Calculated properties

Nb₂O₅ (space group Ama2) by DFT-r2SCAN => ΔEf -2.74 eV atom⁻¹ [observed: Nb2O5 (phase not stated): formation enthalpy = -1903.3 kJ/mol]
vacancy-ordered double perovskite Rb₂SnCl₆ by DFT-PBEsol => ΔEf -1.55 eV atom⁻¹ [observed: formation enthalpy = -1529 kJ/mol (powder, 298 K, solution calorimetry)]